First-principles data

[r2SCAN+rVV10] zinc platinum oxide ZnPt3O8 (#166): bulk modulus = 87 GPa
[r2SCAN meta-GGA] Ba3Ho4O9 (R32): bulk modulus = 115 GPa
[r2SCAN meta-GGA] TiTaWMo intermetallic (#216): bulk modulus = 218 GPa
[r2SCAN+U] VO2 (P4/ncc): bulk modulus = 162 GPa; vs measured: VO2 (monoclinic M1, P21/c): bulk modulus = 213 GPa (300 K, high-pressure powder XRD)
[r2SCAN meta-GGA] Pd5In6 intermetallic (#71): bulk modulus = 116 GPa
[r2SCAN+rVV10] NSe2 (#1): bulk modulus = 6 GPa
[r2SCAN meta-GGA] La3Sc2Zn3 intermetallic (#71): bulk modulus = 49 GPa
[r2SCAN meta-GGA] ZnSc6P2Se3 (#12): bulk modulus = 87 GPa
[r2SCAN meta-GGA] lanthanum silicide La3Si5 (#190): bulk modulus = 77 GPa
[r2SCAN meta-GGA] HfZrFeCu (F-43m): bulk modulus = 133 GPa
[r2SCAN meta-GGA] MgTiRhAl intermetallic (#216): bulk modulus = 141 GPa
[r2SCAN meta-GGA] platinum aluminum antimonide Pt8Al2Sb (#12): bulk modulus = 186 GPa
[r2SCAN meta-GGA] Na3LiTeO5 (P-1): bulk modulus = 65 GPa
[r2SCAN meta-GGA] yttrium palladium zinc germanide YPdZnGe2 (#119): bulk modulus = 109 GPa
[r2SCAN meta-GGA] CrMn3Pd12 intermetallic (#123): bulk modulus = 163 GPa
[r2SCAN meta-GGA] Y2IrPdAl4 intermetallic (#38): bulk modulus = 97 GPa